Benchmark for Sc2CrRh5B2 (P4/mbm)

Volume: lab: 13.33 Å³/atom (diffraction) | calculated: r2SCAN 13.28 Å³/atom; PBE 13.43 Å³/atom
Lattice constant a: lab: 9.337 Å (diffraction) | calculated: PBE 9.345 Å
Lattice constant c: lab: 3.058 Å (diffraction); 3.063 Å (298 K) | calculated: PBE 3.076 Å